BEEF-vdW gives YBiO2I2 in P4mm (remark: without LO-TO splitting) a highest optical phonon frequency at Γ of 455 cm^-1.
r²SCAN+SOC predicts that a (100) slab of Hf3ZnGa3 in C2/m (9.5 Å slab) has a N(E) within ~0.2 eV of E_F of 0.553 states/eV per atom.
r²SCAN gives neutral interstitial H in AgCo2GaF8 in Cmmm (24-site supercell, all Δμ = 0 relative to the elemental phases) (remark: not the ground state) an E_form of 0.56 eV.
HSE06 gives a neutral N vacancy (site 2 of 3) in Ga2AlN3 in P-4m2 (48-atom cell) (remark: doubtful: the run may have ended in a false, metastable or unconverged electronic or spin state) a computed largest E_g near the Fermi energy of 2.561 eV, a total spin moment m_s of the cell of 0.000 μ_B and a largest local spin magnetic moment μ_spin of 0.000 μ_B. As measured, Ga2AlN3 (alloy, P63mc) has a band gap of 4.09 eV (film, photoluminescence peak).